MgScPd$_4$Sn$_2$ (11$\bar{2}$0) in No. 166, 9.1 Å film / r2SCAN meta-GGA / E$_{surf}$ 1.07 J/m2
KGdPdO$_3$ in No. 12 / DFT (PBEsol) / maximum site-projected spin moment 6.837 μ_B
La$_4$AlSn$_3$ in No. 25 / DFT-LDA / density of states within about 0.4 eV of the Fermi energy 0.845 states/eV per atom
RhAg6Au2 in Immm / PET-OMat-S (machine-learned potential) / polycrystalline shear wave velocity 1.501 km/s / Debye temperature from elastic constants 194.8 K
Y$_6$RuGa$_2$ (10$\bar{1}$0) in No. 189, 13.4 Å film / optPBE-vdW / work function Φ 3.19 eV
Zr4Co7Ge6 in Im-3m, Ni substituting for Ge, 1 in 12 / PET-OMat-S (machine-learned potential) / substitution energy 1.37 eV
MgWRh$_6$ in No. 123, vanadium dopant on a W site, 1 in 4 / r2SCAN meta-GGA / substitution energy -0.24 eV
WMo$_2$Al in No. 225, neutral $\mathrm{Al_{Mo}}$ center, 32-atom cell / r2SCAN meta-GGA / average displacement of first-nearest-neighbor atoms away from the defect site 0.039 Å / displacement d$_{max}$ of the most displaced host atom 0.055 Å
CaGe$_3$ in No. 139 / r2SCAN meta-GGA (remark: doubtful) / density of states within about 0.4 eV of the Fermi energy 0.386 states/eV per atom
CrAs$_2$ in No. 34, neutral $\mathrm{Cr_{As}}$ center, 36-atom cell, As-rich / DFT (PBEsol) / energy of formation 2.93 eV
AgTaO$_3$ (100) in No. 127, 8.3 Å film / DFT (PBEsol) / E$_{vac}$ − E$_{VBM}$ 5.92 eV
Pt$_2$CuAl$_2$ in No. 127, $\mathrm{Ir_{Pt}}$ center, 1 in 12 / MACE-MPA-0 (machine-learned potential) / substitution energy 0.35 eV
ordered W$_{1.5}$Mo$_{1.5}$Al in No. 155 / r2SCAN meta-GGA / V/N 15.2 Å3/atom
TiRh$_2$Al$_8$ in No. 71, neutral $\mathrm{V_{Al}}$ center (next to 8 Al, 2 Rh and 2 Ti), 33-atom cell / HSE06 hybrid DFT / density of states within about 0.4 eV of the Fermi energy 0.331 states/eV per atom
Mg$_3$Ga in No. 59, neutral $\mathrm{V_{Mg}}$ center (site 1 of 2), 32-atom cell, Ga-rich / HSE06 hybrid DFT (remark: doubtful: it includes the strain energy of another functional's geometry) / energy of formation -0.16 eV
SnPtS$_2$Se$_2$, neutral $\mathrm{V_{Se}}$ center (next to 1 Pt and 2 Sn) in a sheet, 36-atom cell / r2SCAN+D3(BJ)-ATM / calculated largest energy gap near the Fermi level 1.075 eV / calculated energy of the lowest unoccupied state relative to the highest occupied state 1.075 eV
Pb$_2$Sn$_4$S$_3$Se$_3$ in No. 164, $\mathrm{Te_{Se}}$ center (next to 6 Sn), 1 in 9 / r2SCAN meta-GGA / length of lattice vector a 4.229 Å / cell length c 20.72 Å / mean dopant–neighbour distance over the 6 closest atoms 3.106 Å / relative change in volume per atom 1.037 %
CsNi$_2$F$_6$ in No. 141, neutral $\mathrm{V_{F}}$ center, 36-atom cell / HSE06 hybrid DFT (remark: doubtful: the run may have ended in a false, metastable or unconverged electronic or spin state) / density of states within about 0.4 eV of the Fermi energy 0.099 states/eV per atom / maximum site-projected spin moment 1.611 μ_B
Ta3CN2 in P-6m2, H substituting for N (site 1 of 2), 1 in 16 / HSE06 hybrid DFT (remark: doubtful: it includes the strain energy of another functional's geometry) / substitution energy 3.88 eV
chalcopyrite ZnSnAs$_2$ in No. 122 / HSE12 / calculated largest energy gap near the Fermi level 1.040 eV / calculated energy of the lowest unoccupied state relative to the highest occupied state 1.040 eV [observed: band gap 0.7 eV (polycrystal, thermal gap from Arrhenius slope of high-temperature conductivity)]
SrS3 in Aea2 / r2SCAN meta-GGA / calculated lowest direct band-gap energy E$_{dir}$ 1.321 eV
ordered ZnS$_{0.75}$Se$_{0.25}$ in No. 186, $\mathrm{Br_{Se}}$ center, 1 in 6 / r2SCAN meta-GGA / length of lattice vector a 3.873 Å / cell length c 25.47 Å / mean dopant–neighbour distance over the 4 closest atoms 2.664 Å / relative change in volume per atom 1.708 %
MgCoGa$_2$, film, in (010) orientation,, about 7 Å thick (on the ordered crystal's own axes), with Al for the outermost Ga / r2SCAN meta-GGA / calculated energy gap 0.00 eV
BaCaMg in No. 12, $\mathrm{Na_{Ca}}$ center, 1 in 12 / r2SCAN+D3(BJ)+SOC / density of states within about 0.4 eV of the Fermi energy 1.135 states/eV per atom
Ti$_8$C$_4$NO$_3$ in No. 166, neutral $\mathrm{V_{O}}$ center, 32-atom cell / DFT (PBEsol) / density of states within about 0.4 eV of the Fermi energy 0.369 states/eV per atom
FePdNi$_3$ (001) in No. 2, 10.7 Å film / HSE06 hybrid DFT (remark: doubtful: it includes the strain energy of another functional's geometry) / E$_{surf}$ 1.98 J/m2
Au$_3$In, film, in (001) orientation,, about 10 Å thick, with Sb for the outermost In / LDA+SOC / calculated energy gap 0.00 eV
Ga2Al3BSb5As in Cm / MACE-MPA-0 (machine-learned potential) / isotropic aggregate V$_P$ 4.309 km/s / polycrystalline shear wave velocity 2.287 km/s / Debye temperature from elastic constants 254.6 K
Be$_{17}$Zr$_2$ in No. 166 / r2SCAN+SOC / density of states within about 0.4 eV of the Fermi energy 0.153 states/eV per atom
RuPb$_8$ in No. 189 / DFT (PBEsol) / density of states within about 0.4 eV of the Fermi energy 0.536 states/eV per atom / Hill-averaged shear modulus G$_H$ 11.39 GPa / Hill-averaged Young's modulus 31.72 GPa / elastic modulus C$_{11}$ 59.54 GPa / elastic modulus C$_{12}$ 42.68 GPa / elastic modulus C$_{13}$ 43.53 GPa
LaYSi2 in Amm2 / MACE-MPA-0 (machine-learned potential) / Hill-averaged shear modulus G$_H$ 46.61 GPa / Hill-averaged Young's modulus 114.2 GPa / max. Γ phonon freq. (computed cell) 312.6 cm⁻¹ / E$_{mix}$ (ref. LaSi and YSi, both Cmcm) 36.64 meV per atom / Poisson's ratio ν$_H$ in the Hill approximation 0.225 / isotropic aggregate V$_P$ 5.149 km/s
Sc$_2$SbS in No. 62 / r2SCAN meta-GGA / ΔE$_f$ -1.64 eV atom⁻¹